Computed values

| Crystal | Space group | Functional | Remark | V/N [A^3/atom] | measured |
|---|---|---|---|---|---|
| Pb3Se2S | Cmcm, orthorhombic | MACE-MPA-0 (machine-learned potential) | - | 29.5 | - |
| ordered In0.5Ga1.5S3 | P1, triclinic | HSE06 | - | 23.1 | - |
| Pd2Ga3 | C2/m, monoclinic | SevenNet-l3i5 (machine-learned potential) | - | 16.9 | - |
| Zr2NiIr3 | R-3m, rhombohedral | r²SCAN | - | 16.0 | - |
| MgHfCuZn | F-43m, cubic | r²SCAN | - | 16.3 | - |
| MoCoNi2Si5 | Imm2, orthorhombic | r²SCAN | - | 13.3 | - |
| CaY8 | I4/mmm, tetragonal | r²SCAN | - | 34.0 | - |
| MgSn2Sb2 | Cmc2_1, orthorhombic | PBEsol | - | 27.4 | - |
| AuAlS2 | R-3m, rhombohedral | PET-OMat-S+D3(BJ) (machine-learned potential) | - | 19.0 | - |
| MnPdPt4 | C2/m, monoclinic | r²SCAN | not the ground state | 15.1 | - |
| Ag4TiSiTe6 | Cm, monoclinic | SevenNet-0 (machine-learned potential) | - | 31.9 | - |
| FeCo4Al3 | P4/mmm, tetragonal | PET-OMat-S (machine-learned potential) | - | 11.6 | - |
| antiperovskite Cu4N | - | r²SCAN | - | 11.2 | - |
| Mg3Pd | P63/mmc | EAM (force field) | - | 22.3 | Mg3Pd (P63cm): volume = 19.39 Å³/atom (293 K, diffraction) |
| FePdNi | I4mm, tetragonal | PET-OMat-S (machine-learned potential) | - | 12.7 | - |
| YbHCl | P4/nmm, tetragonal | PBEsol | - | 15.4 | - |